DFT results

Formula & Symmetry & Case & Functional & Remark & Cell volume per atom [Å^3/atom] & observed \\
\hline
Al3 Nb1 Ru4 & Cmmm, #65 & - & PET-MAD-S 1.6 (machine-learned potential) & - & 14.0 & - \\
HfNiSiAs & P4/nmm & - & DFT-PBEsol & - & 15.0 & - \\
pyrite-type silicon dioxide & - & - & DFT-r2SCAN & - & 7.3 & SiO2 (P3221): volume 12.57 Å³/atom (diffraction) \\
ordered GeCdS0.5Te1.5 & P4/mmm, #123 & - & SevenNet-0 (machine-learned potential) & - & 26.5 & - \\
Ag2 Pb1 S3 & Cc, #9 & - & DFT-r2SCAN & - & 25.4 & - \\
Bi1 Ca3 Na3 Sb2 & P-62m, #189 & - & PET-OMat-S (machine-learned potential) & - & 29.8 & - \\
Be2HgZnSeTe3 & Pmm2 & - & DFT-r2SCAN & - & 25.5 & - \\
Te4 Zr5 & I4/m, #87 & -3% biaxial strain in the (001) plane & CHGNet 0.3.0 (machine-learned potential) & - & 25.2 & unstrained Te4 Zr5 (I4/m): volume 24.74 Å³/atom (293 K, diffraction) \\
tritantalum pentanitride (Ta3N5) & Cmcm, #63 & +3% uniaxial strain along [100] & DFT-r2SCAN & - & 13.0 & unstrained Ta3N5 (Cmcm): volume 12.73 Å³/atom (diffraction) \\
ordered K0.25Rb0.75LiTe & I4mm, #107 & - & DFT-HSE06 & - & 31.9 & - \\
Ba2 Ca1 Ru1 Se6 & I4/m, #87 & +2.4% biaxial strain in the (001) plane & SevenNet-0 (machine-learned potential) & - & 29.2 & - \\
As2 Ba1 Na4 & R-3m, #166 & - & SevenNet-l3i5 (machine-learned potential) & - & 27.7 & - \\
B2 NiMn & Pm-3m, #221 & -0.5% biaxial strain in the (001) plane & OFR2 & - & 12.1 & unstrained NiMn (Pm-3m): volume 13.23 Å³/atom (diffraction) \\
Ge3 In4 Pb1 Te4 & Pm, #6 & - & PET-OMat-S+D3(BJ) (machine-learned potential) & - & 32.7 & - \\
Al1 Mo12 Ti1 & P2/m, #10 & - & PET-OMAD-S (machine-learned potential) & - & 15.2 & - \\
Ta4Pd & I4/m & - & EAM (force field) & - & 17.9 & - \\
La1 O6 Ru1 Sr2 & P-1, #2 & - & SevenNet-0 (machine-learned potential) & doubtful & 15.1 & - \\
C1 N4 Nb5 & R-3m, #166 & - & DFT-r2SCAN & - & 10.9 & - \\
Ag1 Ta4 & I4/m, #87 & - & DFT-r2SCAN & - & 18.0 & - \\
sulvanite-type Cu3TaS4 & P-43m & - & revTPSS & - & 20.6 & - \\
KAt & Fm-3m & - & DFT-HSE06 & - & 49.1 & - \\
Al4 As3 Ga2 P3 & P3m1, #156 & - & DFT (LDA) & - & 21.2 & - \\
Au1 Nb8 & I4/mmm, #139 & +2% biaxial strain in the (001) plane & GFN1-xTB (tight binding) & - & 18.3 & - \\
C8H4N2Se2 & P2_1/c, #14 & - & rVV10 & - & 12.3 & - \\
Mg2 Ni1 O3 & P-3m1, #164 & - & DFT-PBEsol & - & 9.2 & - \\
ordered GaP0.875Sb0.125 & I-42m, #121 & +1.6% biaxial strain in the (001) plane & DFT-HSE06 & - & 21.6 & - \\
As1 F1 O1 & Cc, #9 & +1% biaxial strain in the (100) plane & r²SCAN+D3(BJ) & - & 16.5 & - \\
BaSrTl2I6 & R3 & +3% uniaxial strain along [0001] & PET-MAD-S 1.6+D3(BJ) (machine-learned potential) & - & 49.1 & - \\
C12H16CdN2O8 & C2/m, #12 & - & r²SCAN+D3(BJ) & - & 9.4 & volume 9.86 Å³/atom (293 K, diffraction) \\
C18H4Cl4As4S4 & P-1, #2 & at 0.5 GPa & DFT (LDA) & - & 14.2 & - \\
Al3 Ga1 Mn1 & Imma, #74 & spins alternating (110) planes & DFT-PBEsol & - & 15.1 & - \\
ordered Ga0.375Al0.625Sb0.875As0.125 & R3m, #160 & - & DFT-r2SCAN & - & 28.4 & - \\